Computed values

Compound & Symmetry & System & Functional & Volume [Å³/atom] & experimental value \\
\hline
Ba2Lu2O5 & P4/mmm, #123 & at 4 GPa & r2SCAN+SOC & 17 & - \\
HgTe & F-43m, #216 & at 8 GPa & PBEsol & 30 & HgTe (F-43m) at ambient pressure: volume 33.70 Å³/atom (diffraction) \\
B2 PtAl & Pm-3m, #221 & - & HSE03 & 14 & - \\
Sc6Ga2N & Fm-3m, #225 & - & r2SCAN & 19 & - \\
PdNiIn & P4/nmm, #129 & - & PBEsol & 16 & - \\
Zn4Sn3GeN8 & P1, #1 & - & HSE06 & 13 & - \\
PbAg2SiS3Se & P1, #1 & - & HSE06 & 24 & - \\
BaSr2ZrAl2O9 & P-3m1, #164 & +0.5% biaxial strain in the (0001) plane & HSE12+SOC & 12 & - \\
Ca2PdAu & Fm-3m, #225 & -0.5% biaxial strain in the (110) plane & HSE06 & 23 & - \\
2H-YCuO2 & - & - & HSE06 & 15 & - \\
CsClBr6 & R-3m & - & PBEsol & 36 & - \\
NiSn4 & I4/mmm, #139 & +2.4% biaxial strain in the (001) plane & MACE-MPA-0 (machine-learned potential) & 25 & - \\
K2AcAlSe4 & P2/m, #10 & - & MACE-MPA-0 (machine-learned potential) & 30 & - \\
AgSbSn & Amm2 & - & r2SCAN & 24 & - \\
Mo3Ag & Cmmm, #65 & - & PET-OMAD-S (machine-learned potential) & 16 & - \\
HfCo2Ga & Fm-3m & -2% uniaxial strain along [111] & MACE-MPA-0 (machine-learned potential) & 13 & - \\
NaCl-type CrC & - & -0.8% biaxial strain in the (110) plane & PBEsol & 8 & - \\
AuGeSb & P213, #198 & - & OFR2 & 22 & - \\
VMo & Cmmm, #65 & - & PET-OMAD-S (machine-learned potential) & 14 & - \\
Ag5Al & P4/mmm, #123 & at 6 GPa & HISS & 16 & - \\
Pb3Si2C3 & Fmm2, #42 & - & PBEsol & 19 & - \\
TiV2C2 & R-3m, #166 & - & vdW-DF-cx & 10 & - \\
calcite-type GaBO3 & - & +0.8% uniaxial strain along [0001] & PBEsol & 9 & unstrained GaBO3 (R-3c): volume 8.53 Å³/atom (100 K, diffraction) \\
β-Ag2Se & - & - & r2SCAN & 20 & volume 19.86 Å³/atom (290 K, diffraction) \\